Task: estimate the r2SCAN+rVV10 result for InGaAl4Sb6 (space group Pm).
Answer: calculated widest gap in the density of states around E$_F$ 1.039 eV and calculated E$_{LUMO}$ − E$_{HOMO}$ 1.039 eV

Q: What does optB86b-vdW give for a neutral As-on-Al antisite (site 2 of 5) in Al5NAs4 (space group Cm) (50-atom cell)?
A: The calculated widest gap in the density of states around E$_F$ is 0.245 eV.

In the lab, undoped SiO2 (phase not stated) shows a band gap of 9.0 eV (indirect).
Q: What does DD-r2SCANH give for a carbon-for-oxygen substitution in α-cristobalite SiO$_2$ (with 12.5% carbon)?
A: The calculated widest gap in the density of states around E$_F$ is 7.282 eV, the calculated E$_{LUMO}$ − E$_{HOMO}$ is 7.282 eV, the total spin moment per cell is 2 Bohr magnetons and the maximum atom-resolved spin moment is 0.885 Bohr magnetons.

Q: What does rVV10 give for Cl substituting for Se in HfSnS3Se (space group P-1) (1 in 4)?
A: The calculated widest gap in the density of states around E$_F$ is 0.784 eV and the calculated E$_{LUMO}$ − E$_{HOMO}$ is 0.000 eV.

In the lab, undoped SrNb2V2O11 (Cm) shows a band gap of 2.01 eV (powder, UV-vis diffuse reflectance).
Task: estimate the DFT-HSE06 result for Zr substituting for V (site 1 of 2) in SrNb2V2O11 (space group Cm) (1 in 4).
Answer: calculated widest gap in the density of states around E$_F$ 1.908 eV, calculated E$_{LUMO}$ − E$_{HOMO}$ 1.820 eV, total spin moment per cell 1 Bohr magnetons and maximum atom-resolved spin moment 0.448 Bohr magnetons

In the lab, Mg2Ge (Fm-3m) shows a band gap of 0.53 eV (300 K, indirect).
Task: estimate the DFT-HSE06 result for antifluorite Mg2Ge (space group Fm-3m).
Answer: calculated widest gap in the density of states around E$_F$ 0.571 eV and calculated E$_{LUMO}$ − E$_{HOMO}$ 0.571 eV

Task: estimate the DD-r2SCANH result for a hafnium-for-strontium substitution in scheelite-type SrMoO$_4$ (space group I4$_1$/a, no. 88) (substitution level 1/4).
Answer: calculated widest gap in the density of states around E$_F$ 2.568 eV, calculated E$_{LUMO}$ − E$_{HOMO}$ 2.296 eV, total spin moment per cell 2 Bohr magnetons and maximum atom-resolved spin moment 0.779 Bohr magnetons

Q: What does DFT-HSE06 give for P substituting for As (site 2 of 4) in Ga6AlAs4Sb3 (space group P1) (1 in 8)?
A: The calculated widest gap in the density of states around E$_F$ is 1.065 eV and the calculated E$_{LUMO}$ − E$_{HOMO}$ is 1.065 eV.

Q: What does DFT-PBEsol give for neutral lithium at an interstitial site in Ge3SSeTe (space group P1) (periodic cell with 36 atoms)?
A: The calculated widest gap in the density of states around E$_F$ is 0.276 eV and the calculated E$_{LUMO}$ − E$_{HOMO}$ is 0.000 eV.

In experiments on undoped Cu2O (cuprite, Pn-3m), the band gap is 2.2 eV.
Q: What does HLE17 give for Te substituting for Cu in Cu2O (space group Pn-3m) (1 in 16)?
A: The calculated widest gap in the density of states around E$_F$ is 0.553 eV and the calculated E$_{LUMO}$ − E$_{HOMO}$ is 0.000 eV.

Q: What does r2SCAN0 give for the neutral oxygen vacancy (site 1 of 4) in monoclinic Fe$_2$P$_2$O$_7$ (space group P2$_1$/c, no. 14) (44-atom supercell) (remark: doubtful)?
A: The calculated widest gap in the density of states around E$_F$ is 5.182 eV.

Q: What does r2SCAN+rVV10 give for an aluminum-for-germanium substitution in a sheet of GeSe (with 11.1% aluminum)?
A: The calculated widest gap in the density of states around E$_F$ is 1.923 eV and the calculated E$_{LUMO}$ − E$_{HOMO}$ is 0.000 eV.

Q: What does DFT-HSE06 give for a scandium-for-calcium substitution in hexagonal Na$_3$Ca$_3$AlSb$_4$ (space group P6$_3$mc, no. 186) (substitution level 1/12) (remark: doubtful)?
A: The calculated widest gap in the density of states around E$_F$ is 0.451 eV, the total spin moment per cell is 1 Bohr magnetons and the maximum atom-resolved spin moment is 0.640 Bohr magnetons.

Experiment gives La3Ga5SnO14 (P321) a band gap of 4.6 eV (UV-vis absorption edge).
Task: estimate the DFT-HSE06 result for La3Ga5SnO14 (space group P321).
Answer: calculated widest gap in the density of states around E$_F$ 5.194 eV and calculated E$_{LUMO}$ − E$_{HOMO}$ 5.194 eV

Task: estimate the DFT-HSE06 result for a neutral As-on-Ga antisite (site 4 of 4) in In3Ga4P6As (space group Cm) (28-atom cell).
Answer: calculated widest gap in the density of states around E$_F$ 0.604 eV and calculated E$_{LUMO}$ − E$_{HOMO}$ 0.604 eV

Task: estimate the DFT-HSE06 result for a sodium-for-potassium substitution in orthorhombic K$_2$CuSb (space group Cmcm, no. 63) (substitution level 1/16).
Answer: calculated widest gap in the density of states around E$_F$ 1.695 eV and calculated E$_{LUMO}$ − E$_{HOMO}$ 1.695 eV